PBEsol+DMFT predicts that NaRhF6 [R-3] has a theoretical band gap of 0.6 eV.

LDA gives Y4AlGa3O12 [P-1] (remark: doubtful: it includes the strain energy of another functional's geometry) a formation energy of -3.2 eV per atom.

TPSS gives Mo3W2Ru [P4/mmm] (using the Ta3W2Ru cell parameters) a density of states within about 0.2 eV of the Fermi level of 1.018 states/eV per atom.

LDA gives Cu3AlS4 [I-42m] (remark: doubtful: it includes the strain energy of another functional's geometry) a formation energy of -0.6 eV per atom.

HSE06 predicts that CaPdTe [F-43m] has a theoretical band gap of 0.8 eV.

HISS predicts that MnIn [P6/mmm] has a lowest optical phonon at the zone centre (negative if imaginary) of 53.45 cm⁻¹.

OFR2 gives SbTe5 [P2/m] ((001) biaxial strain, ε = +3%) a density of states within about 0.2 eV of the Fermi level of 0.466 states/eV per atom, an energy relative to the unstrained cell of 6.663 meV/atom and a mean in-plane stress, positive in tension of 1.137 GPa.

MACE-MPA-0 (machine-learned potential) gives InGa2Al3Sb6 [P3m1] (2 GPa) a volume of 30 Å³ per atom.

PBEsol predicts that TiMo3Ru4 [P-6m2] has a lowest optical phonon at the zone centre (negative if imaginary) of -85.62 cm⁻¹.

HSE06+D3(BJ) gives HgP2 [P6_3/mmc] (2 GPa) a theoretical band gap of 0.0 eV.

r²SCAN predicts that TaNbAu8 [Cmmm] has a lowest optical phonon at the zone centre (negative if imaginary) of 46.84 cm⁻¹.

N12 predicts that RbK2LaBr6 [R3] (remark: without LO-TO splitting) has a highest zone-center phonon of 156 cm⁻¹.

PBEsol predicts that Al5P4Sb [Cm] has a lowest optical phonon at the zone centre (negative if imaginary) of 66.46 cm⁻¹.

vdW-DF predicts that SrMg2N2 [P-3m1] (+2% equibiaxial strain in (0001), other strain components zero) has an energy relative to the unstrained cell of 7.651 meV/atom and a mean in-plane stress, positive in tension of 3.841 GPa.

r2SCAN+D3(BJ)-ATM+SOC predicts that Rb2BaThS4 [P2/m] has a formation energy of -2.1 eV per atom.

HISS predicts that TiAuZn [P4mm] has a magnetic moment of 0.4 μB per atom.

PET-MAD-S 1.6 (machine-learned potential) predicts that V7Cr [I4/mmm] ((001) biaxial strain, ε = +3%) has a volume of 14 Å³ per atom.

OFR2 predicts that Mo3C2P [R32] has a volume of 12 Å³ per atom.

B1WC gives Sr2CN2F2 [P-3m1] a theoretical smallest direct gap of 5.107 eV.

LDA predicts that alpha-cristobalite SiO2 [P4_12_12] ((001) biaxial strain, ε = +0.5%) has a theoretical smallest direct gap of 5.408 eV. Experimentally, unstrained SiO2 (P42/mnm) has an optical gap of 8.75 eV (single crystal, 290 K, optical absorption threshold).

r2SCAN+SOC predicts that Y2ZnGa3 [P3m1] has a density of states within about 0.2 eV of the Fermi level of 0.469 states/eV per atom.

r²SCAN predicts that CaCdOSe [P63mc] has a formation energy of -1.8 eV per atom.

HSE06+BSE predicts that RbCdSbBr3Cl3 [P1] has a binding energy of the lowest direct exciton of 0.933 eV, an energy of the lowest bright exciton of 3.039 eV and a refractive index at 589 nm with excitons of 2.221.

HSE12 predicts that Ag2AuTlTiTe4 [P-42m] has a lowest optical phonon at the zone centre (negative if imaginary) of 30.20 cm⁻¹.

r²SCAN predicts that omega-phase Nb has a volume of 18 Å³ per atom. Experimentally, Nb (Im-3m) has a volume of 18.07 Å³/atom (diffraction).

r2SCAN+rVV10 gives Zr4Fe2Ni2Bi3Sb [C2] a formation energy of -0.4 eV per atom.

r²SCAN predicts that AgAlS2 [Pna2_1] (2 GPa) has a lattice constant a of 6.520 Å, a lattice constant b of 7.934 Å, a lattice constant c of 6.414 Å, a density of 3.983 g/cm³, a mean distance to the nearest neighbour of 2.305 Å and a shortest distance from S to its first shell of neighbours of 2.235 Å. In the lab, AgAlS2 (chalcopyrite, I-42d) at ambient pressure shows a density of 3.94 g/cm³.

PBEsol+SOC gives Heusler NbNi2Sn a density of states within about 0.2 eV of the Fermi level of 0.601 states/eV per atom.

PET-OMAD-S (machine-learned potential) predicts that BaSrIn2N2 [Imma] has a formation energy of -0.4 eV per atom.

vdW-DF3-opt1 gives LaBi2O4Br [P4/mmm] (+0.8% uniaxial strain along [100]) an energy relative to the unstrained cell of 0.408 meV/atom and a uniaxial stress, positive in tension of 0.913 GPa.

sX-LDA gives KCd2InSe4 [I-42m] a theoretical smallest direct gap of 1.425 eV.

r²SCAN predicts that Ca4S3Se [Pm-3m] (remark: without LO-TO splitting) has a highest zone-center phonon of 235 cm⁻¹.